First-principles data

P2PrRu2 (100) surface (No. 139), film 8.1 angstroms in thickness by BEEF-vdW → near-E$_F$ spin polarization 68.11 %, maximum site-projected spin moment 2.073 μB
Hf$_2$TiIrO$_8$, (010)-oriented slab, film thickness ca. 10 Å, Miller indices {110} in the underlying tetragonal lattice, S substitution at the outermost O positions by DFT (LDA) (remark: doubtful) → work function φ 5.9 eV
TaNi$_9$Si$_2$ (P4/mmm, tetragonal), neutral missing nickel atom (site 2 of 4), 48-atom supercell, elemental reference states by SevenNet-0 (machine-learned potential) → E$_{form}$ 0.8 eV
plumbic oxide (PbO$_2$) (Pnma, orthorhombic), titanium replacing lead, 1 in every 8 substituted by hybrid DFT (HSE06) → electronic DOS in a window of about ±0.4 eV centered on the Fermi energy 0.022 states/eV per atom
Ga$_3$NAsSb (Imm2, orthorhombic) by MS-PBEl (remark: doubtful: it includes the strain energy of another functional's geometry) → ΔE$_f$ 0.1 eV per atom
VCoSi (Pnma, orthorhombic), (001) facet, film thickness 6.8 Å by DFT (r2SCAN) → work function φ 4.4 eV
Al$_5$As$_2$Sb$_3$ (Cm, monoclinic), germanium replacing antimony (site 2 of 2), 1 in every 9 substituted by DFT (LDA) → theoretical widest band gap in the vicinity of the Fermi level 0.562 eV, theoretical E$_{LUMO}$ − E$_{HOMO}$ 0.000 eV
LaVOSe$_2$ (C2/m, monoclinic) by PBEsol+DMFT → largest persistent d-electron local moment in the paramagnet 2.258 μB, max. d-shell μ$_{inst}$ 2.581 μB
Pb2Sn8Se5Te5 (P1), Sb substituting for Te (site 2 of 5), 1 in 10 by MACE-MPA-0 (machine-learned potential) → substitution energy E$_{sub}$ 0.7 eV
NbMo4 (I4/m) by r2SCAN+rVV10 → electronic DOS in a window of about ±0.2 eV centered on the Fermi energy 0.494 states/eV per atom
Pt$_2$Au, (0001)-oriented slab, t$_{film}$ ≈ 14 Å, surface ∥ parent {111}_cubic, outermost Pt → Ir by DFT (LDA) → work function φ 6.2 eV
Ti$_4$GaSn (P$\bar{6}$m2, hexagonal), (11$\bar{2}$0) facet, film thickness 4.6 Å by rev-vdW-DF2 → work function φ 4.4 eV
4H-SnS2 (P63mc), Cd substituting for Sn, 1 in 18 by HSE06+D3(BJ) → substitution energy E$_{sub}$ 2.8 eV
Co$_3$PtNi$_2$ (I4$_1$/amd, tetragonal), (001) facet, film thickness 10.5 Å by DFT (r2SCAN) (remark: doubtful) → near-E$_F$ spin polarization -63.32 %
protactinium(IV) chloride (PaCl$_4$), (001)-oriented slab, thickness ≈ 8 Å by SCAN+rVV10 → E$_{vac}$ − E$_{VBM}$ 5.0 eV
GaAl$_6$N$_3$P$_4$ (R3m, rhombohedral), neutral gallium-on-aluminum antisite (site 5 of 6), 42-atom supercell, elemental reference states by MACE-MPA-0 (machine-learned potential) → E$_{form}$ 0.4 eV
Ti$_6$CuAl$_2$ (P$\bar{6}$2m, hexagonal) by BEEF-vdW → average volume per atom 17 Å³/atom
Bi$_4$Sb$_2$S$_2$Te$_7$ (P1, triclinic), isolated sheet, 1-layer by TASK → theoretical lowest direct bandgap 1.586 eV
NaCu4Se2S2 (P3m1) by AM05 → electronic DOS in a window of about ±0.4 eV centered on the Fermi energy 0.279 states/eV per atom
ScBiO$_3$ (P2$_1$/c, monoclinic) by DFT (PBEsol) → theoretical lowest direct bandgap 2.757 eV
Ga$_2$Al$_3$N$_5$ (I4/mmm, tetragonal), (001) facet, film thickness 10.3 Å by optPBE-vdW → theoretical energy gap 2.2 eV; vs experiment: Ga2Al3N5 (alloy, P63mc): band gap 5.0 eV (film, 10 K, band-edge photoluminescence peak)
ZrRhAs (Pnma, orthorhombic), (010) facet, film thickness 3.9 Å by MS-B86bl → electronic DOS in a window of about ±0.2 eV centered on the Fermi energy 0.726 states/eV per atom
Ga6N3As2Sb (Cm), Sn substituting for Ga (site 4 of 6), 1 in 18 by DFT (r2SCAN) → substitution energy E$_{sub}$ 0.4 eV
Zn$_2$CrAl$_3$O$_8$ (R$\bar{3}$m, rhombohedral), neutral zinc-on-aluminum antisite, calculated in a cell of 28 atoms by DFT (r2SCAN) → avg. 1NN radial relaxation around the defect (+ outward, − inward) 0.129 Å, maximum change in position of a host atom 0.190 Å
wurtzite-stannite copper cadmium germanium sulfide, gallium replacing germanium, 1 in every 4 substituted by DFT (r2SCAN) → substitution energy E$_{sub}$ -0.8 eV
LuHCl (R-3m), sheet, 3 layers by rVV10 → work function φ 3.4 eV
gadolinium digermanate (Gd$_2$Ge$_2$O$_7$) (P1, triclinic), tin replacing germanium (site 4 of 4), 1 in every 8 substituted by hybrid DFT (HSE06) → theoretical widest band gap in the vicinity of the Fermi level 5.030 eV, theoretical E$_{LUMO}$ − E$_{HOMO}$ 5.030 eV, total spin magnetic moment of the cell 56 μB, maximum site-projected spin moment 6.850 μB
W$_4$Mn (I4/m, tetragonal), (100) facet, film thickness 6.9 Å by HISS → work function φ 4.1 eV
B2 CoFe (Pm$\bar{3}$m, cubic) by DFT (PBEsol) → electronic DOS in a window of about ±0.4 eV centered on the Fermi energy 0.870 states/eV per atom, near-E$_F$ spin polarization -64.80 %, maximum site-projected spin moment 2.736 μB; vs experiment: ordered moment 2.9 μB (for Fe, ordered alloy, neutron diffraction and magnetometer)
CoPt$_5$ (P$\bar{6}$2m, hexagonal), (10$\bar{1}$0) facet, film thickness 12.3 Å by HISS → electronic DOS in a window of about ±0.2 eV centered on the Fermi energy 0.420 states/eV per atom, near-E$_F$ spin polarization -34.92 %, maximum site-projected spin moment 2.620 μB
Na$_3$Ag$_3$Mn$_3$Te$_5$S (P31m, trigonal), middle impurity pair by r2SCANh (remark: not the ground state; doubtful: it includes the strain energy of another functional's geometry) → pair interaction energy (negative = attractive) -0.066 eV
In$_6$P$_4$AsSb (C2, monoclinic), neutral missing phosphorus atom (site 3 of 4), 36-atom supercell, elemental reference states by DFT (PBEsol) → E$_{form}$ 2.3 eV